DFT results

compound  symmetry  functional  remark  result  observed
LaThO2N  P3m1  DFT-HSE06  -  calculated smallest direct gap 3.83 eV  -
LiBeN  Pnma  DFT-HSE06  -  calculated smallest direct gap 2.99 eV; calculated density 1.93 g cm⁻³; energy relative to competing phases 35 meV per atom  -
Rb2BeCo2S4  P42/nnm  DFT-r2SCAN  -  calculated smallest direct gap 1.28 eV  -
TmLiF4  P4/nbm  DFT-HSE06  4f levels left out  calculated smallest direct gap 10.01 eV  -
BaAlSiH  P-3m1  DFT-HSE06  -  calculated smallest direct gap 0.33 eV  -
LiSi2BO6  C2  DFT-r2SCAN  -  calculated smallest direct gap 6.74 eV  -
KSbF4  P4/nmm  DFT-HSE06  -  calculated smallest direct gap 1.45 eV  -
IrBO3  R-3c  r²SCAN+U  -  calculated smallest direct gap 2.14 eV  -
hübnerite (manganese tungstate)  -  DFT-HSE06  -  calculated smallest direct gap 3.63 eV; calculated density 7.23 g cm⁻³  density = 7.2 g/cm³
PdSiBr7  P-1  DFT-HSE06  -  calculated smallest direct gap 1.47 eV  -
monoclinic barium bismuthate  C2/m  r²SCANh  -  calculated smallest direct gap 1.94 eV; calculated density 7.98 g cm⁻³; energy relative to competing phases -30 meV per atom  BaBiO3 (orthorhombic): density = 7.88 g/cm³
ordered Ba0.5Sr0.5HfO3  Pmma  DFT-HSE06  -  calculated smallest direct gap 5.46 eV  -
Si4HBr  P2/m  optB86b-vdW  -  calculated smallest direct gap 1.23 eV  -
CoKH8  I-4m2  DFT-r2SCAN  -  calculated smallest direct gap 4.00 eV  -
ordered Ga0.5Al0.5VO4  C2  DFT-r2SCAN  -  calculated smallest direct gap 3.89 eV  -
SnSr3TeS7  R3c  r²SCANh  -  calculated smallest direct gap 3.30 eV; calculated SOC-corrected band gap 3.28 eV; calculated density 3.19 g cm⁻³; energy relative to competing phases 83 meV per atom  -
In2ZnP2  P-6m2  DFT-HSE06  -  calculated smallest direct gap 1.44 eV  -
CaCl2-type platinum dioxide  -  DFT-HSE06  -  calculated smallest direct gap 2.18 eV  -
Cs2(AsF6)F  P4/nmm  DFT-r2SCAN  -  calculated smallest direct gap 4.47 eV  -
K2UO4 (potassium uranate)  I4/mmm  DFT-HSE06  -  calculated smallest direct gap 4.09 eV  -
Hg9O6Br2  P-1  DFT-HSE06  -  calculated smallest direct gap 2.16 eV  -
TcFeO3  Pna21  DFT-HSE06  -  calculated smallest direct gap 1.73 eV; calculated density 6.42 g cm⁻³  -
SrGeOS2  P212121  DFT-HSE06  -  calculated smallest direct gap 4.39 eV  band gap = 3.9 eV (298 K, UV-vis diffuse reflectance)
SnAg2Tl2S4  Ibam  DFT-HSE06  -  calculated smallest direct gap 2.45 eV  -
Tl2CsBr2Cl  I4/mmm  DFT-HSE06  -  calculated smallest direct gap 3.66 eV  -
CuAgTl2Te2  P4/nmm  DFT-HSE06  -  calculated smallest direct gap 1.22 eV  -
CsAl(SO4)2  P-3  DFT-HSE06  -  calculated smallest direct gap 7.95 eV  -
Cs2GeI6  Fm-3m  DFT-HSE06  -  calculated smallest direct gap 0.09 eV  -
ZrLa2CaO6  R3  DFT-HSE06  -  calculated smallest direct gap 6.13 eV  -
Li3CuS4  I-42m  r²SCANh  -  calculated smallest direct gap 2.81 eV; calculated density 2.21 g cm⁻³; energy relative to competing phases 197 meV per atom  -
AlHTe  Pmn21  DFT-HSE06  -  calculated smallest direct gap 3.29 eV; calculated density 3.46 g cm⁻³; energy relative to competing phases 32 meV per atom  -
BeCu2SiSe4  I-4  DFT-HSE06  -  calculated smallest direct gap 2.37 eV  -